{"compound": "CdGa4ON4", "space_group": "P3m1", "method": "r2SCAN", "volume per atom [Å³ per atom]": 12}
{"compound": "BeGeN2", "space_group": "P-4m2", "method": "r2SCAN+rVV10", "volume per atom [Å³ per atom]": 9}
{"compound": "CaPd3P", "space_group": "Aea2", "method": "r2SCAN", "volume per atom [Å³ per atom]": 18}
{"compound": "ScWMoB6", "space_group": "R3m", "method": "r2SCAN", "volume per atom [Å³ per atom]": 9}
{"compound": "La2Lu(BO3)3", "space_group": "P21/c", "method": "r2SCAN", "volume per atom [Å³ per atom]": 12}
{"compound": "RbNaAl2Te4", "space_group": "C2/c", "method": "r2SCAN+rVV10", "volume per atom [Å³ per atom]": 35}
{"compound": "Lu2Pt2BiSb", "space_group": "I-42d", "method": "r2SCAN+rVV10", "volume per atom [Å³ per atom]": 23}
{"compound": "Li4Ag2PoTe2", "space_group": "P-3m1", "method": "r2SCAN+D4", "volume per atom [Å³ per atom]": 24}
{"compound": "BaAu5", "space_group": "P6/mmm", "experiment": "volume 21.23 Å³/atom (diffraction)", "method": "PBEsol", "volume per atom [Å³ per atom]": 21}
{"compound": "Hf2Al5Si", "space_group": "P-4m2", "method": "r2SCAN", "volume per atom [Å³ per atom]": 16}
{"compound": "Nb3TeI3Cl4", "space_group": "P3m1", "method": "r2SCAN+rVV10", "volume per atom [Å³ per atom]": 28}
{"compound": "CsTbO2", "space_group": "P63/mmc", "method": "r2SCAN+rVV10", "volume per atom [Å³ per atom]": 18}
{"compound": "CaY3O2N2", "space_group": "P3m1", "method": "r2SCAN", "volume per atom [Å³ per atom]": 18}
{"compound": "BeW6O12", "space_group": "R-3", "method": "r2SCAN", "volume per atom [Å³ per atom]": 12}
{"compound": "KTl6In7S14", "space_group": "R-3", "method": "r2SCAN", "volume per atom [Å³ per atom]": 24}
{"compound": "Ti3C2Se", "space_group": "P-3m1", "method": "r2SCAN", "volume per atom [Å³ per atom]": 12}
{"compound": "Ti2VO4", "space_group": "Fdd2", "method": "r2SCAN+U", "volume per atom [Å³ per atom]": 11}
{"compound": "KInSb4", "space_group": "Fdd2", "method": "r2SCAN+rVV10", "volume per atom [Å³ per atom]": 34}
{"compound": "Ti4Nb2GaAlH2", "space_group": "I4/mmm", "method": "PBEsol", "volume per atom [Å³ per atom]": 13}
{"compound": "HfPo2Te3", "space_group": "Cmcm", "method": "vdW-DF-cx", "volume per atom [Å³ per atom]": 34}
{"compound": "BiTh2Te3", "space_group": "P-4m2", "method": "r2SCAN+rVV10", "volume per atom [Å³ per atom]": 31}
{"compound": "GaBi", "space_group": "P4/nmm", "method": "r2SCAN+rVV10", "volume per atom [Å³ per atom]": 27}
{"compound": "Mg3Ta5Au4", "space_group": "P4/mmm", "method": "PBEsol", "volume per atom [Å³ per atom]": 18}
{"compound": "zinc-blende ScP", "experiment": "ScP (Fm-3m): volume 18.74 Å³/atom (diffraction)", "method": "HSE06+D3", "volume per atom [Å³ per atom]": 25}